Computed values

## zinc monoxide [P6_3mc]
GLLB-SC results
calculated direct gap Eg,dir: 2.182 eV
measured: ZnO (wurtzite, P63mc): band gap = 3.37 eV (bulk)

## alpha-SnCN2H5I3 [Amm2]
DFT-r2SCAN results
electron effective mass m*: 0.19 mₑ

## α-trisilicon tetranitride, -2.4% equibiaxial strain in (0001)
DFT-PBE results
a-axis length: 7.622 Å
c-axis length: 5.741 Å
ρ_calc: 3.226 g/cm³
avg. NN distance rNN: 1.721 Å
d_min(Si–first shell): 1.712 Å
longest Si bond length in the first coordination shell: 1.750 Å
measured: unstrained Si3N4 (alpha, P31c): a = 7.766, c = 5.6 Å; unstrained Si3N4 (α, P31c): density = 3.2 g/cm³ (ceramic, hot pressed)

## GaAlN2 [P3m1]
DFT-PBE results
electron effective mass m*: 0.23 mₑ

## AsNSnZn [R3m]
DFT-PBEsol results
formation energy from the elements: 0.15 eV per atom

## Ta3Nb5N8 [Imm2]
DFT-PBE results
average DOS within approximately ±0.4 eV of the Fermi level: 0.193 states/eV per atom

## CoF6Nb [P4_2/mcm]
DFT-r2SCAN results
highest spin moment of any atom: 2.800 Bohr magnetons

## sphalerite (zinc(II) sulfide), -1.6% axial strain in the [001] direction
DFT-PBE results
ρ_calc: 4.026 g/cm³
avg. NN distance rNN: 2.355 Å
d_min(S–first shell): 2.355 Å
longest S bond length in the first coordination shell: 2.355 Å
avg. transverse strain εT: 0.590 %
measured: unstrained ZnS (cubic, F-43m): density = 4.088 g/cm³ (single crystal, 298 K)

## β-tin(II) selenide, +1.5% equibiaxial strain in (010)
rev-vdW-DF2 results
calculated direct gap Eg,dir: 0.388 eV
measured: unstrained SnSe (orthorhombic layered, Pnma): smallest direct gap = 1.06 eV (single crystal, 300 K, spectroscopic ellipsometry)

## Bi2GeSb2Se7 [P-3m1]
rev-vdW-DF2 results
volume: 27.1 Å³/atom

## WMo3S8 [P-6m2], +1.5% uniaxial strain along [11-20]
PBE+D3(BJ) results
avg. transverse strain εT: -0.276 %

## IPSn2 [Pmc2_1]
rev-vdW-DF2 results
formation energy from the elements: -0.14 eV per atom

## AsGaLa [I-4m2], -2% equibiaxial strain in (100)
PET-OMat-S (machine-learned potential) results
volume: 23.8 Å³/atom

## anatase TiO2 [I41/amd], -2% biaxial strain in the (100) plane
GFN1-xTB (tight binding) results
volume: 10.0 Å³/atom
measured: unstrained TiO2 (I41/amd): volume = 11.36 Å³/atom (diffraction)

## lead zirconium oxide [Pm-3m], keeping the PbTiO3 lattice
DFT-PBEsol results
remark: without LO-TO splitting
highest Γ-point phonon frequency: 799 1/cm

## PbSSeSn, ultrathin sheet
DFT-PBEsol results
remark: doubtful
IP: 3.75 eV

## gamma-cuprous iodide [F-43m], +1% equibiaxial strain in (111)
RPBE+U results
volume: 30.8 Å³/atom
measured: unstrained CuI (F-43m): volume = 27.74 Å³/atom (diffraction)

## H2TiZr [Pmmm], -1% equibiaxial strain in (010)
DFT-PBE results
longest Ti bond length in the first coordination shell: 1.881 Å
strain perpendicular to the (010) plane: 0.908 %

## TiRuPd2Si8 [Cmmm], at 12 GPa
DFT-PBEsol results
volume: 14.2 Å³/atom

## Ge3Si2Sn [Cc]
revPBE results
volume: 24.7 Å³/atom

## Co3Ir [Pmm2], (001)-plane biaxial strain: +3%, cell clamped out of plane
DFT-PBE results
magnetization M: 1.38 Bohr magnetons per atom

## C3Si2Sn5 [Cm]
DFT-PBEsol results
average distance from the Sn site to its first coordination shell: 2.778 Å

## AlGaSb2 [P3m1]
DFT-PBEsol results
calculated bandgap: 0.28 eV

## AlB2N3 [Fmm2]
DFT (LDA) results
calculated bandgap: 2.68 eV